compound  space group  system  theory  remark  mean atomic volume [Å³ per atom]  lab value
N3 Nb2 Ti1  I4/mmm  +1% [110] uniaxial strain  PET-OMat-S (machine-learned potential)  -  10.7  -
spinel silicon nitride  -  +1% (001) biaxial strain  GFN1-xTB (tight binding)  -  9.1  unstrained Si3N4 (P63/m): volume = 10.40 Å³/atom (295 K, diffraction)
SrH2  Fm-3m  -  r2SCAN  -  16.8  SrH2 (Pnma): volume = 14.93 Å³/atom (293 K, diffraction)
Se3 Sn2 Zn1  I4/mmm  -  SevenNet-0 (machine-learned potential)  -  25.5  -
Fe3 La1 Si2  P6/mmm  +2.4% (0001) biaxial strain  rSCAN  -  15.8  -
GeSb2S2Te2  Cm  -  LDA  -  27.8  -
Al1 Cu1 S1 Se1  R3m  -0.75% (11-20) biaxial strain  PBE  -  20.7  -
S3 Sb1 V1  P3m1  -  rev-vdW-DF2  -  23.0  -
Bi1 Fe1 Te2 Zr2  P-4m2  +3% (001) biaxial strain  MACE-MPA-0 (machine-learned potential)  -  23.7  -
B1 O4 V1  I-4  +1.6% [110] uniaxial strain  vdW-DF  -  14.4  -
B2 YAu  Pm-3m  -  PET-OMAD-S (machine-learned potential)  -  22.3  volume = 22.54 Å³/atom (diffraction)
As1 Ba1 P1 Sn2  P4mm  -  PBEsol  -  33.4  -
ordered Sn0.25Si0.75  P3m1  pressure: 3 GPa  r2SCAN  -  22.5  -
Cd1 Mg1 S4 Zn2  P3m1  -0.75% (0001) biaxial strain  CHGNet 0.3.0 (machine-learned potential)  -  22.2  -
FeCl2 (ferrous chloride)  C2/m  +3% (001) biaxial strain  rev-vdW-DF2  not the ground state  21.4  unstrained FeCl2 (R-3m): volume = 21.91 Å³/atom (diffraction)
C3 Ge1 Sn4  P3m1  +0.75% (11-20) biaxial strain  PW91  -  19.6  -